Calculated properties

HfNbN2 (P4/mmm) | DFT-PBEsol | formation energy -1.6 eV per atom
MgZnO2 (P3m1) | PET-OMat-S+D3(BJ) (machine-learned potential) | volume 12 Å³ per atom
MgGeN$_{2}$ (P3m1), +1.6% uniaxial strain along [0001], other dimensions held | DFT-PBE | mean distance to the nearest neighbour 1.905 Å
Mg3ZnO4 (P4/mmm), -3.6% uniaxial strain along [001], other dimensions held | DFT-PBE | energy relative to the unstrained cell 12.36 meV/atom | uniaxial stress, positive in tension -11.73 GPa
Cs3Ti2CrF12 (Amm2) | HSEsol | magnetic moment 0.3 μB per atom
CuMnF$_{5}$ (P2$_{1}$/c) | PBE+U | formation energy -2.3 eV per atom
NaCl-type ZnSe | PBE+D3(BJ) | formation energy -0.4 eV per atom; vs expt.: ZnSe (F-43m): formation enthalpy -163 kJ/mol (298 K)
CoGe (Pm-3m) | DFT-PBEsol | density 9.120 g/cm³ | mean distance to the nearest neighbour 2.496 Å | lattice constant a 2.883 Å | mean distance from the Ge site to its 8 nearest neighbours 2.496 Å; vs expt.: CoGe (Ni3Sn4 type, C2/m): density 8.24 g/cm³ (pycnometric)
Sc$_{5}$Al$_{2}$N$_{7}$ (C2/m) | r²SCAN+rVV10 | calculated band gap 0.7 eV
B2 TiNi (Pm-3m) | SevenNet-l3i5 (machine-learned potential) | volume 14 Å³ per atom; vs expt.: TiNi (P21/m): volume 13.73 Å³/atom (diffraction)
ordered Cd$_{0.25}$Zn$_{0.75}$O (Cm), +1% uniaxial strain along [100] | GLLB-SC | electron effective mass 0.20 electron masses
H$_{2}$MnFeO$_{4}$ (Pmc2$_{1}$), -1.5% uniaxial strain along [010], other dimensions held | DFT-PBEsol (remark: doubtful: the cell isn't fully relaxed) | magnetic moment 0.1 μB per atom
CaCuPbO$_{4}$ (I4mm) | SevenNet-l3i5 (machine-learned potential) | formation energy -1.3 eV per atom
InN | PET-MAD-S 1.6 (machine-learned potential) | bulk modulus 139 GPa; vs expt.: bulk modulus 139 GPa (wurtzite, from measured elastic constants)
AuAgPb$_{6}$ (R-3m) | DFT-PBE | density 11.12 g/cm³ | mean distance to the nearest neighbour 3.190 Å | lattice constant a 5.168 Å | lattice constant c 29.99 Å | mean distance from the Pb site to its first shell of neighbours 3.360 Å
L12 PtCu$_{3}$ | DFT-r2SCAN (remark: doubtful) | mean Fermi velocity 6.478 10⁵ m/s
ordered Cd$_{0.5}$Hg$_{0.5}$S (P-4m2), +2% uniaxial strain along [110], other dimensions held | MACE-MPA-0 (machine-learned potential) | energy relative to the unstrained cell 1.984 meV/atom | uniaxial stress, positive in tension 1.180 GPa
Y$_{2}$Zn$_{17}$ (R-3m), +1.2% uniaxial strain along [0001] | DFT-PBEsol | lattice constant a 8.792 Å | lattice constant c 13.04 Å | density 7.361 g/cm³ | mean distance to the nearest neighbour 2.592 Å | shortest distance from Y to its first shell of neighbours 3.070 Å | longest distance from Y to its first shell of neighbours 3.401 Å; vs expt.: unstrained Y2Zn17 (R-3m): a = 8.972, c = 13.141 Å (diffraction)
CSi3 (P3m1) | PET-OMat-S (machine-learned potential) | elastic constant C44 68.05 GPa
HfPtSe$_{4}$ (P2/m), at 8 GPa | PBE+D3(BJ) (remark: doubtful) | density of states within about 0.2 eV of the Fermi level 0.167 states/eV per atom
spinel Hf$_{3}$N$_{4}$ | vdW-DF-cx | volume 13 Å³ per atom; vs expt.: Hf3N4 (I-43d): volume 10.75 Å³/atom (diffraction)
Pb4SSeTe2 (Pmm2, no. 25), under biaxial strain of -1.6% in the (010) plane | mBJ+SOC (remark: doubtful: the gap is so narrow that the bands may be inverted) | hole mass (harmonic mean over directions) 0.070 m_e
Pt$_{2}$Si$_{3}$ (P6$_{3}$/mmc), -0.75% biaxial strain in the (0001) plane | DFT-PBE | volume 16 Å³ per atom
MnNiS2 (Fd-3m) | MACE-MPA-0 (machine-learned potential) | shear modulus (Hill average) 38.55 GPa | Young's modulus (Hill average) 99.70 GPa | highest zone-centre vibration of the computed cell 245.0 cm⁻¹ | energy relative to the R-3m order -5.616 meV/atom
Rb$_{2}$HfF$_{6}$ (P-3m1) | DFT-PBE | static dielectric constant 10
Ga2AlN3 (P63mc) | DFT-PBEsol | calculated smallest direct gap 2.482 eV; vs expt.: Ga2AlN3 (alloy, P63mc): band gap 4.09 eV (film, photoluminescence peak)
Ti$_{3}$Al$_{5}$ (Pmmm), +3% biaxial strain in the (001) plane | EAM (force field) | energy relative to the unstrained cell 13.38 meV/atom | mean in-plane stress, positive in tension 3.898 GPa
ThTc$_{2}$Si$_{2}$ (I4/mmm), +0.8% biaxial strain in the (001) plane | SevenNet-l3i5 (machine-learned potential) (remark: without LO-TO splitting) | highest zone-center phonon 338 cm⁻¹
MoN (P6$_{3}$/mmc), +2% biaxial strain in the (0001) plane, other dimensions held | rSCAN | density of states at the Fermi level 0.375 states/eV per atom
GeBi$_{4}$Te$_{7}$ (P-3m1), +3% biaxial strain in the (0001) plane, other dimensions held | rev-vdW-DF2 | calculated smallest direct gap 0.383 eV; vs expt.: unstrained GeBi4Te7 (layered, alternating Bi2Te3 quintuple and GeBi2Te4 septuple layers, PbBi4Te7 type, P-3m1): band gap 0.17 eV (single crystal, 23 K, ARPES)
CaCdSn$_{2}$ (P4/mmm), +2.4% biaxial strain in the (001) plane, other dimensions held | PET-OMat-S (machine-learned potential) (remark: without LO-TO splitting) | highest zone-center phonon 173 cm⁻¹
Sn2GeSiN4 (Pmc21) | PET-OMAD-S (machine-learned potential) | lowest optical phonon at the zone centre (negative if imaginary) 57.53 cm⁻¹